[MACE-MPA-0 (machine-learned potential)] In₃Al₅PAs₇ (space group Pm): G_VRH = 28.05 GPa, VRH Young's modulus = 74.12 GPa, Poisson's ratio (Hill) = 0.321, calculated Vickers hardness (empirical relation) = 4.236 GPa, polycrystalline longitudinal sound velocity = 4.992 km/s, aggregate shear-wave velocity VS = 2.562 km/s
[vdW-DF] Mg₂Cd₄Se₅S (space group P1): hole effective mass (harmonic mean over directions) = 0.342 m_0
[DFT-r2SCAN] UIrGe₂ (space group Immm) (remark: doubtful): E_form = -0.63 eV/atom
[EAM (force field)] Co₃Cu₈ (space group C2/m): lowest optical-branch frequency at the BZ center (negative for an imaginary mode) = 82.01 1/cm
[mBEEF] Cs₂TlBr₃ (space group Immm) (remark: doubtful): hole effective mass (harmonic mean over directions) = 1.664 m_0
[PET-OMat-S (machine-learned potential)] Rb₂WBr₆ (space group Fm3̄m): V/N = 35.2 Å3/atom [experiment: volume 32.06 Å³/atom (diffraction)]
[DFT (LDA)] C28H14O6 (space group P21/c), at 2 GPa: CBM effective mass = 1.98 m_0
[TASK] silver cyanide (AgCN) (space group R3m): computed VBM–CBM gap = 3.83 eV
[PET-OMat-S (machine-learned potential)] Ti₂AlN (space group P6₃/mmc), under uniaxial strain of +1.6% in the [0001] direction: V/N = 13.4 Å3/atom
[MACE-MPA-0+D3(BJ) (machine-learned potential)] LaHI₂ (space group R3m) (remark: without LO-TO splitting): maximum zone-center phonon frequency (no LO-TO splitting) = 828 1/cm
[DFT-r2SCAN] Nb₄CdC₂As (space group P6̄m2): near-Fermi-level density of states (DOS, window half-width ≈ 0.2 eV) = 0.324 states/eV per atom
[DFT-HSE06] Cu₄AgSn (space group C2): V/N = 14.6 Å3/atom
[HSE03] ZrFeC₂ (space group P4/nmm): computed VBM–CBM gap = 0.00 eV
[TASK] B₆NP₅ (space group Pmm2), (001) in-plane biaxial strain of +3%, no out-of-plane cell relaxation: lowest photon energy hν with α ≥ 10 μm⁻¹ = 3.789 eV, reflectance at 589 nm = 25.45 %, n at 589 nm = 3.036, extinction coefficient at 589 nm = 0.037, n at 193 nm = 4.344, extinction coefficient at 193 nm = 2.299
[MN15-L] InB₂As₃ (space group P6₃mc): near-Fermi-level density of states (DOS, window half-width ≈ 0.4 eV) = 0.256 states/eV per atom
[PET-OMat-S (machine-learned potential)] TiMoGe₂Si₂ (space group F222): E_form = -0.37 eV/atom
[mBEEF] CdI3 (space group C2), +2.4% biaxial strain in the (100) plane, other dimensions held (remark: doubtful): CBM effective mass = 1.63 m_0
[DFT-r2SCAN] Nb₁₆CuPt (space group Cmmm): V/N = 17.5 Å3/atom
[LAK] NbO2 (space group I41/amd), -3% biaxial strain in the (001) plane: computed VBM–CBM gap = 0.00 eV [experiment: unstrained NbO2 (I41/a): band gap 0.88 eV]
[DFT-PBEsol] Sc₄CoPd₂Zn (space group R3̄m): c33 = 176.9 GPa, c44 = 43.11 GPa, Poisson's ratio (Hill) = 0.332, polycrystalline longitudinal sound velocity = 5.186 km/s, aggregate shear-wave velocity VS = 2.604 km/s, Debye characteristic temperature from elastic data = 338.9 K
[optB88-vdW] YAgSSe (space group P21), at 4 GPa: computed lowest direct bandgap = 1.066 eV
[DFT-PBEsol] Fr₃RbAu₄ (space group Pmmm): aggregate shear-wave velocity VS = 0.985 km/s, Debye characteristic temperature from elastic data = 98.60 K
[DFT-PBEsol] IrNiPd₄ (space group Amm2), +1.5% equibiaxial strain in (001): maximum distance from Ir to its first-shell neighbors = 2.781 Å, relative change in the (001) interplanar spacing = -1.361 %
[GW (G₀W₀@r2SCAN)] KScSe₂ (space group P4/mbm): computed lowest direct bandgap = 2.316 eV
[DFT (LDA)] CuPt-ordered Ga2PAs (space group R3m) (remark: without LO-TO splitting): maximum zone-center phonon frequency (no LO-TO splitting) = 361 1/cm
[DFT-PBEsol] vacancy-ordered double perovskite Cs2SnBr6 (space group Fm-3m) (remark: doubtful): average high-frequency dielectric constant = 3.643, polarization-averaged long-wavelength refractive index = 1.909
[DFT-HSE06] Pd₂AgCu₃ (space group Fddd): E_form = -0.12 eV/atom
[DFT-r2SCAN] In₃B₃P₂Sb₃As (space group P1): near-Fermi-level density of states (DOS, window half-width ≈ 0.4 eV) = 0.121 states/eV per atom
[DFT-PBEsol] NaGaW₂O₈ (space group P3̄m1): n at 193 nm = 1.965, extinction coefficient at 193 nm = 0.630, polarization-averaged long-wavelength refractive index = 1.804, birefringence Δn (ne − no) = -0.057
[HLE17] Ga3Al5PAs7 (space group Pm), +1.6% uniaxial strain along [001]: CBM effective mass = 0.12 m_0
[LAK] Rb2Ag2ZrSe4 (space group C222), at 2 GPa: lowest photon energy hν with α ≥ 10 μm⁻¹ = 3.015 eV, reflectance at 589 nm = 19.19 %, n at 589 nm = 2.559, extinction coefficient at 589 nm = 0.000, n at 193 nm = 1.822, extinction coefficient at 193 nm = 1.119
[DFT (LDA)] neptunium diarsenide (NpAs₂) (space group P4/nmm): V/N = 19.6 Å3/atom [experiment: volume 20.95 Å³/atom (diffraction)]